Q: What does PET-OMat-S+D3(BJ) (machine-learned potential) give for C5H4N2O2 (P21/m) (at 3 GPa)?
A: The lowest zone-center optical phonon frequency (negative if imaginary) is -43.18 cm^-1.

Task: estimate the r2SCAN+rVV10 result for SnSe (R-3m).
Answer: V/N 29 Å3/atom
In the lab, SnSe (Fm-3m) shows a volume of 27.27 Å³/atom (diffraction).

Task: estimate the MACE-MPA-0 (machine-learned potential) result for CuK7O4 (Imm2) (remark: doubtful: it relaxed to a cell whose proportions differ from the given one's by over 8%).
Answer: polycrystalline shear modulus in the Voigt-Reuss-Hill approximation 7.17 GPa, VRH-averaged elastic modulus E 18.96 GPa, ν_VRH 0.323, vL (polycrystal) 3.484 km/s, vt (polycrystal) 1.781 km/s and Debye temperature derived from elastic moduli 204.3 K

Q: What does HSE06+BSE give for YbCsO2 (R-3m)?
A: The real part of the complex refractive index at 589 nm with excitonic effects is 2.027.